Computed values

Compound & Symmetry & Method & Result & experiment \\
\hline
K$_2$NbO$_3$(OH) & Cc & DFT (r2SCAN) & optical permittivity ε$_{opt}$ 3.69; frequency of the lowest-lying optic mode at the zone centre 37 cm^-1; highest optical phonon frequency for q → 0 including the nonanalytic term 3584 cm^-1; average frequency of the IR-active modes 97 cm^-1 & - \\
CsBr$_2$F & P4/mmm & r2SCAN+rVV10 with independent particles and HSE06's gap & independent-particle electronic dielectric constant 3.44; polarization-dependent absorption edge shift 1.07 eV; photovoltaic efficiency limit for an absorber thickness of 500 nm 0.2 %; absorption coefficient at 589 nm 0.00 per μm & - \\
SrPbO$_3$ & R3c & r2SCAN+rVV10 & volume 14.7 Å³/atom & SrPbO3 (Pnma): volume 14.54 Å³/atom (diffraction) \\
K$_2$TcH$_9$ & P$\bar{6}$2m & DFT (r2SCAN) & maximum electromechanical coupling coefficient k_t² 1.1 %; piezoelectric charge coefficient d$_{33}$ along the direction of its maximum 9.1 pC/N; maximum longitudinal piezoelectric constant e$_{33}$ 0.15 C/m²; maximum effective transverse piezoelectric coefficient e$_{31}$,f 0.23 C/m²; maximum longitudinal piezoelectric voltage coefficient 137.0 mV m/N; maximum piezoelectric energy-harvesting FOM (e$_{31}$,f)²/(ε_0ε_r) 0.8 GPa & - \\